With r2SCAN+U, we obtain for LiCo$_2$O$_4$ (C2/c, No. 15) a total magnetic moment per atom of 0.00 Bohr magnetons per atom.
With r2SCAN, we obtain for ThCr2Si2-type SrCo$_2$P$_2$ (remark: the magnetic order is undecided) a total magnetic moment per atom of 0.22 Bohr magnetons per atom.
Calculations on Li$_2$Th$_3$Sb$_2$O$_4$ (I4/mmm, No. 139) with r2SCAN yield a total magnetic moment per atom of 0.00 Bohr magnetons per atom.
Calculations on LuCu$_2$O$_4$ (I4$_1$/a, No. 88) with r2SCAN yield a maximum local moment m$_{max}$ of 0.57 μB and a magnetisation μ$_{0M}$ of 0.00 T.
With TASK, we obtain for Rb2ScGaF6 (Fm-3m) a computed TASK band gap indirectness (E$_{dir}$ − E$_g$) of 0.00 eV.
Calculations on GdSn3 (Pm-3m) with r2SCAN yield a total magnetic moment per atom of 0.00 Bohr magnetons per atom.
With r2SCAN, we obtain for In4Ga2Bi3 (R-3m) an E$_{form}$ of 0.13 eV per atom.
Calculations on wurtzite CoO (P63mc) with r2SCAN+U+rVV10 yield a maximum local moment m$_{max}$ of 2.45 μB, a magnetisation μ$_{0M}$ of 0.00 T and a min(E$_{non}$-FM) − E$_{FM}$ of -58.8 meV per magnetic atom. Experiment gives CoO (NaCl type, Fm-3m) an ordered moment of 3.8 μB (for Co, extrapolated to 0 K).
Calculations on RbNiCl$_3$ (P6$_3$/mmc, No. 194) with r2SCAN+rVV10 yield a computed direct gap E$_g$^dir of 2.53 eV.
With PBE, we obtain for CdTe (Pm-3n) a volume of 45.1 Å3/atom. When CdTe (F-43m) is measured, the volume is 34.01 Å³/atom (diffraction).
With HSE06, we obtain for K3FeIF5 (P4/m) a HSE06 band gap reduction on ferromagnetic spin alignment of 1.43 eV and a HSE06 energy gap of the FM spin configuration of 2.46 eV.
Calculations on KAcS$_2$ (R$\bar{3}$m, No. 166) with HSE06 yield an E$_{form}$ of -2.09 eV per atom.
With r2SCAN+rVV10, we obtain for CoTeO$_4$ (P$\bar{4}$2$_1$m, No. 113) a maximum local moment m$_{max}$ of 2.56 μB, a magnetisation μ$_{0M}$ of 0.00 T, a magnitude of the spin polarisation of the Fermi-level density of states of 0.0 % and a min(E$_{non}$-FM) − E$_{FM}$ of -27.2 meV per magnetic atom.
With r2SCAN, we obtain for β-MnB$_4$O$_7$ a volume of 7.8 Å3/atom.
Calculations on AgIn2PSe2 (I-4m2) with r2SCAN yield a density ρ of 5.34 g/cm^3, a decomposition energy (negative if stable) of 8 meV/atom and a crystal binding energy relative to isolated atoms of 3.16 eV per atom.
Calculations on AlSbBr$_6$ (Cm, No. 8) with r2SCAN+rVV10 yield a density ρ of 3.83 g/cm^3, a decomposition energy (negative if stable) of 20 meV/atom and a crystal binding energy relative to isolated atoms of 2.85 eV per atom.
Calculations on Mg3Fe2H14 (P-4m2) with r2SCAN yield an E$_{form}$ of -0.16 eV per atom.
With r2SCAN+D3, we obtain for GdCuS$_2$ (P2$_1$/c, No. 14) a volume of 18.6 Å3/atom. When it is measured, the volume is 18.79 Å³/atom (diffraction).
Calculations on Rb2NbCl6 (I4/mmm) with r2SCAN+rVV10 yield a volume of 27.5 Å3/atom.
With r2SCAN, we obtain for Co$_3$Fe$_3$O$_8$ (Cm, No. 8) a maximum local moment m$_{max}$ of 3.79 μB, a magnetisation μ$_{0M}$ of 0.41 T and a min(E$_{non}$-FM) − E$_{FM}$ of -206 meV per magnetic atom.
Calculations on Ba$_3$P$_{14}$ (P$\bar{3}$m1, No. 164) with HSE06 yield a computed bandgap of 1.73 eV.
With PBE, we obtain for Ca$_5$Ag$_3$ (I4/mcm, No. 140) a volume of 30.0 Å3/atom. When it is measured, the volume is 30.32 Å³/atom (diffraction).
With r2SCAN+rVV10, we obtain for Rb$_2$PtBr$_5$ (P4/mmm, No. 123) a density ρ of 4.63 g/cm^3, a decomposition energy (negative if stable) of 42 meV/atom, a crystal binding energy relative to isolated atoms of 3.11 eV per atom and a total density of states (TDOS) at E$_F$ of 0.05 per eV per atom.
With PBE, we obtain for L10 MnIr (P4/mmm, No. 123) a maximum local moment m$_{max}$ of 2.79 μB, a magnetisation μ$_{0M}$ of 0.00 T and a magnitude of the spin polarisation of the Fermi-level density of states of 0.0 %.